With r2SCAN, we obtain for the lanthanum iridium germanide LaIr3Ge2 (P6/mmm) a cell volume per atom of 18 A^3/atom.

Calculations on CsMg2P3O10 (Pbcn) with r2SCAN yield a cell volume per atom of 15 A^3/atom. When it is measured, the volume is 14.72 Å³/atom (293 K, diffraction).

With r2SCAN, we obtain for intermetallic BaMg2Ag9 (I4_1/amd) a cell volume per atom of 20 A^3/atom.

With r2SCAN, we obtain for the barium lanthanum zinc sulfide BaLa2ZnS5 (I4/mcm) a cell volume per atom of 24 A^3/atom. As measured, it has a volume of 24.20 Å³/atom (diffraction).

Calculations on Rb2Pd(IO3)6 (R-3) with r2SCAN yield a cell volume per atom of 16 A^3/atom.

Calculations on the actinium palladium silicide AcPdSi (P6_3/mmc) with r2SCAN yield a cell volume per atom of 24 A^3/atom.

Calculations on Sr2H3I (P-3m1) with r²SCAN+rVV10 yield a cell volume per atom of 20 A^3/atom.

With HSE06, we obtain for Cd2ZnO3 (Cmc21) a cell volume per atom of 15 A^3/atom.

With HSE06, we obtain for CdAl4As4S (Pmn21) a cell volume per atom of 23 A^3/atom.

With r²SCAN+rVV10, we obtain for ordered Hg0.2Zn0.8Se (R3m) a cell volume per atom of 24 A^3/atom.

Calculations on intermetallic ScCu5 (F-43m) with r2SCAN yield a cell volume per atom of 13 A^3/atom.

With r2SCAN, we obtain for Ti2N (Cmcm) a cell volume per atom of 13 A^3/atom. In experiments on Ti2N (I41/amd), the volume is 12.58 Å³/atom (diffraction).

With r²SCAN+U, we obtain for V2P3O10 (P21/m) a cell volume per atom of 12 A^3/atom.

With r2SCAN, we obtain for the magnesium manganese niobium oxide Mg2Mn2Nb2O9 (P-3c1) a cell volume per atom of 11 A^3/atom.

Calculations on the molybdenum ruthenium boride Mo3RuB3 (Cmcm) with r2SCAN yield a cell volume per atom of 11 A^3/atom.

With r2SCAN, we obtain for the lanthanum molybdenum oxide La2MoO6 (I4_1/acd) a cell volume per atom of 15 A^3/atom. Experiment gives La2MoO6 (I-42m) a volume of 14.85 Å³/atom (diffraction).

Calculations on PbSb2O6-type SrSb2O6 (P-31m) with HSE06 yield a cell volume per atom of 15 A^3/atom. Experimentally, it has a volume of 14.35 Å³/atom (294 K, diffraction).

With r²SCAN+rVV10, we obtain for SbAsS3 (Pnma) a cell volume per atom of 24 A^3/atom.

Calculations on Cs6SBr4 (R-3c) with r²SCAN+rVV10 yield a cell volume per atom of 45 A^3/atom.

Calculations on CsTmCdTe3 (Cmcm) with r²SCAN+rVV10 yield a cell volume per atom of 36 A^3/atom. Measurements on CsTmCdTe3 (Cmcm) find a volume of 36.54 Å³/atom (293 K, diffraction).

With r2SCAN, we obtain for trigonal platinum dibismuthide (P31m) a cell volume per atom of 27 A^3/atom. In experiments on PtBi2 (Pa-3), the volume is 25.08 Å³/atom (diffraction).

With r²SCAN+rVV10, we obtain for BaCdPF (P4/nmm) a cell volume per atom of 22 A^3/atom.

Calculations on Zr4Mo7O28(SO4) (P1) with r²SCANh yield a cell volume per atom of 13 A^3/atom.

With r2SCAN, we obtain for the radium lanthanum oxide Ra3La4O9 (Cc) a cell volume per atom of 19 A^3/atom.